HSE06 predicts that a neutral Se vacancy (site 3 of 5) in MgZn6Se5Te2 in R3m (42-atom cell) has a calculated widest gap near the Fermi level of 1.308 eV and a calculated gap between filled and empty levels of 1.308 eV.
r²SCAN+D3(BJ) gives Ge_N in monoclinic CuH6N2Br in #15 (1 out of 12) a calculated widest gap near the Fermi level of 2.382 eV and a calculated gap between filled and empty levels of 0.174 eV.
DD-RSH-CAM predicts that As_P in monoclinic FePO4 in #5 (1 out of 4) has a calculated widest gap near the Fermi level of 7.904 eV, a calculated gap between filled and empty levels of 7.904 eV, a net spin moment of the cell of 0.000 μB and a largest spin moment on one atom of 4.298 μB.
PBEsol gives Hg_Ag in rhombohedral AgSr2O2Br in #166 (1 out of 4) a calculated widest gap near the Fermi level of 1.754 eV and a calculated gap between filled and empty levels of 0.098 eV.
PBE0 predicts that BaGeAs2O8 in C2/m has a calculated widest gap near the Fermi level of 5.878 eV and a calculated gap between filled and empty levels of 5.878 eV.
LDA gives S_C (site 6 of 7) in 21R-SiC (doped with 4.76% sulfur) (remark: doubtful) a calculated widest gap near the Fermi level of 0.951 eV. Measurements on undoped SiC (21R, R3m) find a band gap of 2.86 eV (4.2 K, indirect, exciton gap (exciton binding energy not added)).
HSE06 gives Sb_Sn (site 2 of 2) in orthorhombic Sn4CaSe5 in #71 (1 out of 12) (remark: doubtful: the k-points may have missed a band edge, or a crossing of bands) a calculated widest gap near the Fermi level of 0.406 eV.
ωB97X gives Te_Se (site 4 of 7) in trigonal Sn3HfSSe7 in #156 (1 out of 21) a calculated widest gap near the Fermi level of 5.535 eV and a calculated gap between filled and empty levels of 5.535 eV.
r²SCAN+rVV10 predicts that v_Cs^0 in tetragonal CoK2CsO2 in #139 (periodic cell with 30 atoms) has a calculated widest gap near the Fermi level of 1.221 eV and a calculated gap between filled and empty levels of 0.000 eV.
HSE06 gives Sb_Pd (site 2 of 3) in vysotskite (PdS) (doped with 12.5% antimony) a calculated widest gap near the Fermi level of 0.317 eV and a calculated gap between filled and empty levels of 0.000 eV. In the lab, undoped PdS (P42/m) shows a band gap of 1.6 eV.
r²SCAN0 predicts that Te_Cu in orthorhombic CuGeO3 (1 out of 8) (remark: not the ground state; doubtful) has a calculated widest gap near the Fermi level of 2.062 eV. In the lab, undoped CuGeO3 (Pmma) shows an optical gap of 3.5 eV (roughly, at an unstated temperature, from the absorption edge).
LDA gives Be substituting for N in CN in Pnnm (12.5% Be) a calculated widest gap near the Fermi level of 2.277 eV and a calculated gap between filled and empty levels of 0.000 eV.
HSE06 predicts that Br substituting for Se (site 2 of 4) in Mg3Cd3S2Se4 in Cm (1 in 12) has a calculated widest gap near the Fermi level of 2.503 eV and a calculated gap between filled and empty levels of 0.000 eV.
HSE06 gives Cs2Li2HfSe4 in C222 a calculated widest gap near the Fermi level of 3.515 eV and a calculated gap between filled and empty levels of 3.515 eV.
RS-DDH gives B_Si in monoclinic SiWO5 in #15 (1 out of 4) (remark: doubtful: a hybrid seldom loses a moment, so this one has probably kept a false state from its start) a calculated widest gap near the Fermi level of 3.759 eV, a calculated gap between filled and empty levels of 0.000 eV, a net spin moment of the cell of 0.000 μB and a largest spin moment on one atom of 0.000 μB.
HSE06 gives BiInMn2O6 in R3 a calculated widest gap near the Fermi level of 0.735 eV, a calculated gap between filled and empty levels of 0.735 eV and a largest spin moment on one atom of 4.374 μB.
HSE06 predicts that In_Sn in monoclinic ordered Sn0.25Ge0.75Se0.25Te0.75 in #6 (1 out of 4) has a calculated widest gap near the Fermi level of 0.201 eV and a calculated gap between filled and empty levels of 0.000 eV.
evGW@r²SCAN gives Ga_Al in calcium titanate-type Al2MgO4 (1 out of 20) a calculated widest gap near the Fermi level of 8.678 eV and a calculated gap between filled and empty levels of 8.678 eV.
SCAN+rVV10 predicts that Se_i^0 in triclinic ordered Hg0.25Zn0.75S0.25Se0.75 in #1 (periodic cell with 32 atoms) has a calculated widest gap near the Fermi level of 0.804 eV and a calculated gap between filled and empty levels of 0.804 eV.
r²SCAN+D3(BJ)-ATM predicts that monoclinic ScNa3F6 has a calculated widest gap near the Fermi level of 8.001 eV and a calculated gap between filled and empty levels of 8.001 eV.
TM gives Cl substituting for O (4-fold site) in CaBi2SnO6 in R3 (1 in 18) a calculated widest gap near the Fermi level of 2.016 eV and a calculated gap between filled and empty levels of 0.000 eV.
HSE06 gives monoclinic Ga2Ge2O7 in #14 a calculated widest gap near the Fermi level of 4.554 eV and a calculated gap between filled and empty levels of 4.554 eV.
DD-RSH-CAM gives Be2Si2P3As in C2 a calculated widest gap near the Fermi level of 1.803 eV and a calculated gap between filled and empty levels of 1.803 eV.
HSE06 predicts that Pb_Al in orthorhombic AlIn2BP4 in #38 (1 out of 4) has a calculated widest gap near the Fermi level of 0.307 eV and a calculated gap between filled and empty levels of 0.000 eV.
DD-r²SCANH predicts that Cd_Ag in triclinic AgCN4H4 in #2 (1 out of 4) has a calculated widest gap near the Fermi level of 2.141 eV, a calculated gap between filled and empty levels of 2.084 eV, a net spin moment of the cell of 1 μB and a largest spin moment on one atom of 0.177 μB.
GW (G0W0 from r²SCAN) gives a neutral C vacancy in AgNCO in P21/m (32-atom cell) (remark: doubtful) a calculated widest gap near the Fermi level of 2.188 eV.
DSH predicts that Se substituting for O in MgO2 in Pa-3 (1 in 32) has a calculated widest gap near the Fermi level of 6.840 eV and a calculated gap between filled and empty levels of 6.840 eV. When MgO2 (Pa-3) is measured, the optical gap is 4.41 eV (nanostructure, UV-Vis absorption).
HSE12s predicts that F_i^0 in trigonal RhNiF6 in #149 (periodic cell with 24 atoms) (remark: doubtful) has a calculated widest gap near the Fermi level of 2.631 eV.
HSE06 predicts that v_O^0 (site 6 of 6) in triclinic CuMg2TeO6 in #1 (periodic cell with 30 atoms) (remark: doubtful) has a calculated widest gap near the Fermi level of 2.161 eV.
HSE06 predicts that Mn_Nb in monoclinic fergusonite NbLuO4 (1 out of 4) has a calculated widest gap near the Fermi level of 3.377 eV, a calculated gap between filled and empty levels of 3.377 eV, a net spin moment of the cell of 2 μB and a largest spin moment on one atom of 1.717 μB.
PBE0 gives Nb substituting for Ta (site 2 of 2) in CaTa4O11 in P6322 (1 in 8) a calculated widest gap near the Fermi level of 5.707 eV and a calculated gap between filled and empty levels of 5.707 eV. Experimentally, undoped CaTa4O11 (P6322) has a band gap of 4.4 eV (powder).
HSE06 gives Br_I (3-fold site) in rhombohedral Zr6CI12 in #148 (1 out of 24) a calculated widest gap near the Fermi level of 1.197 eV and a calculated gap between filled and empty levels of 0.654 eV.